Compound	Symmetry	Case	Functional	Remark	Refractive index	Δn	experiment
rock-salt AgBr	Fm-3m	on the r2SCAN+D4 structure	r2SCAN meta-GGA	of the electrons alone, at long wavelengths	2.30	0.000	refractive index = 2.252 (bromargyrite, at 589 nm)
ferroelectric LiNbO3	R3c	r²SCAN-relaxed geometry	HSE06 hybrid DFT	on the structure from r²SCAN, of the electrons alone, at long wavelengths	2.14	0.0620	refractive index = 2.286 (trigonal, at 633 nm), size of the birefringence = 0.0919 (single crystal, at 600 nm)
dolomite C2CaMgO6	R-3	-	DFT (PBEsol)	of the electrons alone, at long wavelengths	1.68	0.189	refractive index = 1.622 (dolomite, single crystal, at 589 nm, mean of principal indices), size of the birefringence = 0.179 (dolomite, at 589 nm, uniaxial negative)
tetragonal spinel LiNbO4Zn	-	-	DFT (PBEsol)	of the electrons alone, at long wavelengths	2.15	0.0471	-
paratellurite (O2Te)	-	-	HSEsol	of the electrons alone, at long wavelengths	2.20	0.130	refractive index = 2.35, size of the birefringence = 0.16 (paratellurite, single crystal, at 589 nm)
hexagonal perovskite Ba5Nb4O15	-	-	r2SCANh	of the electrons alone, at long wavelengths	2.10	0.122	-
double perovskite Ba2CoO6W	-	-	revPBE	of the electrons alone, at long wavelengths	2.61	0.000	-
cubic BaF2	Fm-3m	r²SCAN-relaxed geometry	HSE06 hybrid DFT	on the structure from r²SCAN, of the electrons alone, at long wavelengths	1.48	0.000	refractive index = 1.475 (at 589 nm, 298 K)
FLi	Fm-3m	r²SCAN-relaxed geometry	r2SCAN with independent particles and G0W0's gap, at 589 nm	-	1.34	0.000	refractive index = 1.3943 (single crystal, at 589 nm)
FeO3Tb	Pnma	-	B3LYP	of the electrons alone, at long wavelengths	2.31	0.0550	-
BiSbTeSe2	R3m	-	revPBE	it relaxed far from the starting structure; of the electrons alone, at long wavelengths	3.60	2.33	-
BaCuB2O5	C2	on the r2SCAN+D3 structure	HSE06 hybrid DFT	on the structure from r²SCAN+D3, of the electrons alone, at long wavelengths	1.72	0.179	-
rock-salt ClRb	Fm-3m	-	DFT (PBE)	of the electrons alone, at long wavelengths	1.51	0.000	refractive index = 1.494 (at 589 nm)
8H hexagonal perovskite Ba4LiO12Ta3	-	-	B3LYP	of the electrons alone, at long wavelengths	2.02	0.0625	-
orthorhombic GaLaO3	-	-	HSE06+D3	of the electrons alone, at long wavelengths	2.09	0.0333	-
Mn4Nb2O9	P-3c1	-	PBE+U	of the electrons alone, at long wavelengths	2.25	0.0740	-
stibnite Sb2S3	Pnma	-	PBE+D3	of the electrons alone, at long wavelengths	3.85	0.855	refractive index = 4.49 (stibnite, at 589.3 nm, lower of two directional values), size of the birefringence = 0.75 (stibnite, single crystal, at 589 nm, difference of two measured principal indices)
B3Ca4O10Pr	Cm	-	r2SCAN+D3	of the electrons alone, at long wavelengths	1.75	0.0327	-
tarapacaite (CrK2O4)	-	-	DFT-LDA	of the electrons alone, at long wavelengths	1.74	0.0204	refractive index = 1.722 (tarapacaite, α, orthorhombic, single crystal, at 589 nm)
BaGa2O8Si2	C2/c	-	HSEsol	of the electrons alone, at long wavelengths	1.62	0.0168	-
zincite (OZn)	-	-	HSE06+D3	of the electrons alone, at long wavelengths	1.93	0.0146	refractive index = 2.02 (average, white pigment), size of the birefringence = 0.016 (zincite, at 589 nm, natural crystal, 99.63% OZn)
Bi3FeMo2O12	C2/c	on the r2SCAN+U structure	HSE06 hybrid DFT	on the structure from r²SCAN+U, of the electrons alone, at long wavelengths	2.26	0.0974	-
GdO3Sc	Pnma	-	DFT-LDA	of the electrons alone, at long wavelengths	2.26	0.0638	GdO3Sc (Pnma): refractive index = 2.17 (film, ellipsometry at 400 nm)
CdCu3O12Ti4	Im-3	after r2SCAN+rVV10 structural relaxation	HSE06 hybrid DFT	on the structure from r²SCAN+rVV10, of the electrons alone, at long wavelengths	2.45	0.000	-